First-principles data

At the r2SCAN+D3(BJ) level, ordered Mg0.6Zn0.4Se (I-4m2) shows a theoretical energy gap of 2.64 eV.
At the LDA level, PdMoTiZr (F-43m) shows a theoretical energy gap of 0.00 eV.
According to r²SCAN, Sr2AsCl (R-3m) ((0001) plane strained biaxially by +2%) has a theoretical energy gap of 1.78 eV.
At the HSE level, SrMg2Br6 (P-62m) shows a theoretical energy gap of 3.33 eV.
According to HSE, Ca3Bi2 (calcium bismuthide) (P-3m1) (remark: doubtful: it relaxed to a cell whose proportions differ from the given one's by over 8%) has a theoretical energy gap of 1.03 eV.
At the revPBE0 level, SrCaBi2O6 (R3) (-2.25% biaxial strain in the (10-10) plane) shows a theoretical energy gap of 4.20 eV.
According to MGGAC, Bi4CaSrO8 (Cm) ((100) plane strained biaxially by -1.2%) has a theoretical energy gap of 3.43 eV.
At the HLE17 level, Ta2Y5O12 (C2/m) (remark: doubtful: a missing or small moment may come from starting with too little spin, or none) shows a theoretical energy gap of 0.00 eV.
According to HSE03, 4H-silicon carbide ((10-10) plane strained biaxially by +0.5%) has a theoretical energy gap of 2.86 eV. Experimentally, unstrained SiC (4H, P63mc) has a band gap of 3.1 eV (298 K).
According to DD-r2SCANH, In2ScGaN4 (C2/m) has a theoretical energy gap of 2.08 eV.
At the HSE level, PbCdF6 (R-3) shows a theoretical energy gap of 4.28 eV.
According to HISS, SnSi5C6 (P31m) has a theoretical energy gap of 3.77 eV.
According to DD-PBE0, Ba2SiTe4 (P2_1/m) has a theoretical energy gap of 2.07 eV.
According to r²SCAN, Au4MnTi (Cmmm) has a theoretical energy gap of 0.00 eV.
According to HSE, InFrO2 (I-42d) (under uniaxial strain of -2% in the [100] direction) has a theoretical energy gap of 3.16 eV.
According to GLLB-SC, Mg2Cd2STe2Se (Amm2) has a theoretical energy gap of 2.29 eV.
According to HSE, ordered Cd0.6Hg0.4Se (R3m) ((10-10) plane strained biaxially by +0.5%) has a theoretical energy gap of 0.64 eV.
At the B3LYP level, ZnK2GeCl6 (R3) shows a theoretical energy gap of 5.20 eV.
According to HSE, TiSiC2 (P-4m2) (at 10 GPa) has a theoretical energy gap of 1.52 eV.
At the HISS level, In6AsSb5 (P3m1) shows a theoretical energy gap of 0.17 eV.
According to M06-SX, chalcopyrite zinc tin nitride (I-42d) ((001) plane strained biaxially by +1%) has a theoretical energy gap of 1.57 eV.
At the GGA-PBEsol level, AlInZnS4 (I-4) shows a theoretical energy gap of 2.18 eV.
According to DD-r2SCANH+SOC, YGe2TaO8 (I-4m2) has a theoretical energy gap of 6.32 eV.
At the HISS level, LiNbO3-type zinc metagermanate (R3c) shows a theoretical energy gap of 5.12 eV.
At the HSE level, Ru2IrCuAl2 (F222) shows a theoretical energy gap of 0.00 eV.
According to TASK, LiCaCO3F (P-6m2) has a theoretical energy gap of 6.42 eV.
At the HSE level, V3W5 (Im-3m) (-0.75% biaxial strain in the (110) plane) shows a theoretical energy gap of 0.00 eV.
At the HSE12+SOC level, Al2C (P6_3/mmc) shows a theoretical energy gap of 0.60 eV.
At the GW (G0W0@PBE) level, half-Heusler PtTiGe (+1.6% biaxial strain parallel to (001), zero out-of-plane strain) shows a theoretical energy gap of 1.18 eV.
According to optB86b-vdW, In4Cu2Ni (R-3m) (at the lattice parameters of NiAu2In4) has a theoretical energy gap of 0.00 eV.
At the HSE level, Mg3NSb (Pm-3m) shows a theoretical energy gap of 1.39 eV. In the lab, Mg3NSb (Pm-3m) shows a smallest direct gap of 1.3 eV (film, 295 K, optical absorption onset).
According to r2SCAN+SOC, CuPd3 (P4/mmm) has a theoretical energy gap of 0.00 eV.